{"formula": "orthorhombic TiNiPt2AlGa", "sg": "Pmm2", "case": "Pmm2 order with 0% unlike pairs", "xc": "DFT-PBEsol", "V/N [Å³/atom]": 14.0}
{"formula": "Ti3Co2Cu3", "sg": "P-62m", "xc": "DFT-PBEsol", "V/N [Å³/atom]": 13.0}
{"formula": "monoclinic Pd2Ga", "sg": "C2/m", "xc": "DFT (r2SCAN)", "V/N [Å³/atom]": 14.7, "lab value": "Pd2Ga (Pnma): volume = 14.54 Å³/atom (diffraction)"}
{"formula": "monoclinic IrNi5", "sg": "C2/m", "case": "-1.6% uniaxial strain along [001]", "xc": "PET-OMat-S (machine-learned potential)", "V/N [Å³/atom]": 11.4}
{"formula": "ilmenite-type ZnSnO3", "xc": "DFT (r2SCAN)", "V/N [Å³/atom]": 11.5}
{"formula": "B7Bi3As2Sb2", "sg": "R3m", "xc": "PET-MAD-S 1.6 (machine-learned potential)", "V/N [Å³/atom]": 17.8}
{"formula": "orthorhombic PbCd4Te5", "sg": "Imm2", "xc": "hybrid DFT (HSE06)", "V/N [Å³/atom]": 37.6}
{"formula": "tetragonal Mg2Cd2S2TeSe", "sg": "P4/mmm", "xc": "PET-MAD-S 1.6 (machine-learned potential)", "V/N [Å³/atom]": 22.1}
{"formula": "PtCuGaCd", "sg": "F-43m", "xc": "MACE-MPA-0 (machine-learned potential)", "V/N [Å³/atom]": 15.8}
{"formula": "orthorhombic Sn2HgSeTe2", "sg": "Imm2", "xc": "hybrid DFT (HSE06)", "V/N [Å³/atom]": 29.4}
{"formula": "rhombohedral Ba2ZnB2O6", "sg": "R-3m", "xc": "DFT (r2SCAN)", "V/N [Å³/atom]": 12.5, "lab value": "Ba2ZnB2O6 (Pca21): volume = 15.12 Å³/atom (diffraction)"}
{"formula": "monoclinic Pt10CuNi", "sg": "P2/m", "xc": "EAM (force field)", "V/N [Å³/atom]": 14.7}
{"formula": "RuRh2Al3", "sg": "P-3m1", "xc": "r2SCAN+rVV10", "V/N [Å³/atom]": 13.1}
{"formula": "monoclinic C16H11BrO", "sg": "P21/c", "case": "at 0.5 GPa", "xc": "r2SCAN+D3(BJ)", "V/N [Å³/atom]": 9.9, "lab value": "C16H11BrO (P21/c) at ambient pressure: volume = 10.64 Å³/atom (153 K, diffraction)"}
{"formula": "cubic BiRuO3", "sg": "Pm-3m", "xc": "MACE-MPA-0 (machine-learned potential)", "V/N [Å³/atom]": 12.7}
{"formula": "tetragonal Zr2CrAg", "sg": "P4/mmm", "xc": "vdW-DF3-opt2", "V/N [Å³/atom]": 18.3}